HfNi2Si2 [I4/mmm, #139], 6 GPa | PET-OMat-S (machine-learned potential) | V/N: 13.1 Å^3/atom
W3MoO12 [P4, #75], (001) plane strained biaxially by -1% | PET-OMAD-S (machine-learned potential) | V/N: 13.4 Å^3/atom
CaC2-type strontium dicarbide | PET-OMAD-S (machine-learned potential) | V/N: 18.4 Å^3/atom [experimental value: volume = 19.09 Å³/atom (diffraction)]
NaHg2 [Fd-3m, #227] | r2SCAN | V/N: 26.0 Å^3/atom [experimental value: NaHg2 (P6/mmm): volume = 23.58 Å³/atom (diffraction)]
HfZrS4 [P-3m1, #164], (0001) plane strained biaxially by -1.6% | MACE-MPA-0+D3(BJ) (machine-learned potential) | V/N: 21.3 Å^3/atom
CuAlSSe [Cc] | r2SCAN | V/N: 19.9 Å^3/atom
AgCuAl2 [P-6m2, #187] | SevenNet-0 (machine-learned potential) | V/N: 15.6 Å^3/atom
NaAgO [P4/mmm, #123] | WC | V/N: 15.4 Å^3/atom [experimental value: NaAgO (I-4m2): volume = 17.37 Å³/atom (diffraction)]